Computed values

* Cu2AgIn4 (R-3m): HSE volume 21 Å3/atom
* Mg4RhHg2Ag (R-3m): SevenNet-0 (machine-learned potential) heat of formation -0.3 eV atom⁻¹
* beta-NiC2O4: HSE net magnetic moment μ 0.0 Bohr magnetons per atom
* Au4In3Sn3 (P3m1): PET-OMat-S (machine-learned potential) heat of formation -0.2 eV atom⁻¹
* Nb3WMo3 (Fmm2): MACE-MPA-0 (machine-learned potential) volume 17 Å3/atom
* Ca3SiO (Imma), +1% uniaxial strain along [100]: MACE-MPA-0+D3(BJ) (machine-learned potential) volume 21 Å3/atom; vs experiment: unstrained Ca3SiO (Pnma): volume = 20.98 Å³/atom (diffraction)
* 2H-WS2: rev-vdW-DF2 elastic stiffness c33 52.15 GPa, elastic stiffness c44 17.42 GPa, VRH Poisson's ratio 0.206
* MoPO5 (C2/c), at 8 GPa: N12 net magnetic moment μ 0.1 Bohr magnetons per atom
* TiIr4Al3 (P4/mmm): PET-OMat-S (machine-learned potential) elastic stiffness c44 111.6 GPa, VRH Poisson's ratio 0.289, polycrystalline longitudinal sound velocity 5.324 km/s, S-wave velocity of the polycrystalline material 2.901 km/s, θD from elastic constants 398.2 K
* Cr2PdTe6 (P-31m), at 2 GPa: GGA-PBEsol lattice parameter a 6.603 Å, lattice parameter c 5.580 Å, theoretical density 7.691 g/cm3, mean nearest-neighbour (NN) spacing 2.642 Å
* In2Ga2NAs3 (P3m1): SevenNet-0 (machine-learned potential) volume 23 Å3/atom
* CH5NO2 (Pc): r2SCAN+D3(BJ) theoretical smallest valence-to-conduction band gap at the same k-point 5.213 eV
* La5Cu4Al (P4/mmm): r2SCAN+SOC (remark: doubtful) DOS near EF (about ±0.2 eV) 0.676 states/eV per atom
* Ti6Ga2O (Fm-3m): SevenNet-0 (machine-learned potential) lowest ω_opt(Γ) (< 0 if imaginary) 26.05 cm⁻¹
* Nb2Ga (I4/mmm): MS0 heat of formation -0.3 eV atom⁻¹
* Sr2RhCdN (P4/mmm): r²SCAN theoretical energy gap 0.0 eV
* Li2TlGaSe4 (I-42m), +4.5% shear strain between [001] and [110]: EV93 theoretical energy gap 1.1 eV
* Cs2KRbMg2Cd2Sb4 (Fmm2), +1.2% uniaxial strain along [100]: HSE theoretical smallest valence-to-conduction band gap at the same k-point 0.845 eV, hole eff. mass (directional harmonic avg.) 0.395 mₑ, strain energy per atom 0.681 meV/atom, uniaxial normal stress (compression negative) 0.507 GPa
* Ge2Sn2STe3 (P4mm): v2-sregTM (remark: doubtful: the gap is so narrow that the bands may be inverted) conduction-band effective mass 0.20 mₑ
* Hf3NbSe8 (P-6m2): HSE06+D3(BJ) theoretical energy gap 0.0 eV
* BaBi2HfO6 (R3): GGA-PBEsol (remark: without LO-TO splitting) highest-frequency Γ mode without LO–TO splitting 598 cm⁻¹
* TiFeCoIn (F-43m): GGA-PBEsol (remark: without LO-TO splitting) highest-frequency Γ mode without LO–TO splitting 251 cm⁻¹
* MgO (Pm-3m), at 8 GPa: DD-RSH-CAM theoretical energy gap 6.3 eV; vs experiment: MgO (Fm-3m) at ambient pressure: band gap = 7.77 eV
* AlB3P4 (R3m): OFR2 (remark: doubtful: it includes the strain energy of another functional's geometry) heat of formation -0.3 eV atom⁻¹